DFT results

[DFT-HSE06] RuSi2Al6 in P-62m: calculated band gap = 0.00 eV
[DFT-HSE06] MgHgGe2As4 in I-4, uniaxial [001] strain of +2.4%, laterally clamped: calculated band gap = 0.53 eV
[DFT (LDA)] CuSnS3 in R-3, -2.25% uniaxial strain along [0001]: calculated band gap = 0.00 eV
[B1WC] BaYAuTe3 in P21/m: calculated band gap = 1.00 eV
[DFT-HSE06] 2H-tungsten(IV) telluride: calculated band gap = 1.24 eV [experiment: WTe2 (1T', 6-layer polytype): band gap 0.06 eV (quantum spin Hall monolayer on bilayer graphene/6H-SiC, ARPES)]
[HISS] zinc gallium oxide in Cmcm: calculated band gap = 5.07 eV
[PBEsol+U] CuSbTe in Pnma: calculated band gap = 0.00 eV
[DFT-HSE06] Ti4PtCu in Cmmm: calculated band gap = 0.00 eV
[DFT-HSE06] CuGaBr4 in I-4, lattice fixed to that of CuAlBr4: calculated band gap = 3.41 eV
[DFT-HSE06] BaCu2Al in R-3m, uniaxial strain ∥ [0001]: +2.25%: calculated band gap = 0.00 eV
[DFT-r2SCAN] Ta3Tl in P4/mmm, at 3 GPa: calculated band gap = 0.00 eV
[vdW-DF] VW2NbSi8 in P4/mmm: calculated band gap = 0.00 eV
[vdW-DF3-opt1] krypton in P63/mmc: calculated band gap = 7.05 eV [experiment: Kr (solid): band gap 11.6 eV (ionization to conduction band bottom)]
[DFT-HSE06] WCu4Al3 in I4/mmm: calculated band gap = 0.00 eV
[HISS] VGe in P213, lattice fixed to that of RuGe: calculated band gap = 0.00 eV
[PBEsol+DMFT] TiWInC in P-6m2: calculated band gap = 0.00 eV
[CAM-B3LYP] cubic diamond (carbon), (110) biaxial strain, ε∥ = +2.4%, ε⊥ = 0: calculated band gap = 8.39 eV [experiment: unstrained C (diamond, Fd-3m): band gap 5.5 eV]
[DFT-HSE06] α-dimagnesium tricarbide, -3.6% isotropic strain within the (001) plane: calculated band gap = 2.84 eV
[DFT-HSE06] Hf2C in P-31m, lattice fixed to that of Nb2C: calculated band gap = 0.00 eV
[DFT-HSE06] MgLa2 in Cmcm, -0.5% isotropic strain within the (001) plane: calculated band gap = 0.00 eV
[r²SCAN+SOC] LuScB4 in Pmmm: calculated band gap = 0.00 eV
[B3LYP+SOC] MgHgTe2 in P-4m2, +1% biaxial strain in the (001) plane, other dimensions held: calculated band gap = 1.16 eV
[AM05] Bi3O4Cl in P4/mmm, lattice fixed to that of Bi3O4Br: calculated band gap = 1.06 eV [experiment: unstrained Bi3O4Cl (phase not stated): band gap 2.8 eV]
[DFT-HSE06] Ag4CdN2 in R-3m: calculated band gap = 0.00 eV
[B3PW91] aluminium monoxycarbide in R-3m: calculated band gap = 2.19 eV
[SOGGA] Nb4N3 in R-3m: calculated band gap = 0.00 eV [experiment: NbN0.75 (alloy): band gap 0 eV (metallic, no gap)]
[RS-DDH] AlBN2 in Pm: calculated band gap = 3.26 eV
[DFT-r2SCAN] TaAl in P4/nmm: calculated band gap = 0.00 eV [experiment: TaAl (phase not stated): band gap 0 eV (metallic, no gap)]
[OFR2] β-MoGe2 in I4/mmm: calculated band gap = 0.00 eV [experiment: MoGe2 (phase not stated): band gap 0 eV (metallic, no gap)]
[DFT-HSE06] VMo3N4 in P-6m2: calculated band gap = 0.00 eV
[DFT-HSE06] Cu2CdSnSeTe3 in Cm, uniaxial strain ∥ [010]: -1.5%: calculated band gap = 0.70 eV
[evGW0@r²SCAN] YBS3 in C2/m: calculated band gap = 2.82 eV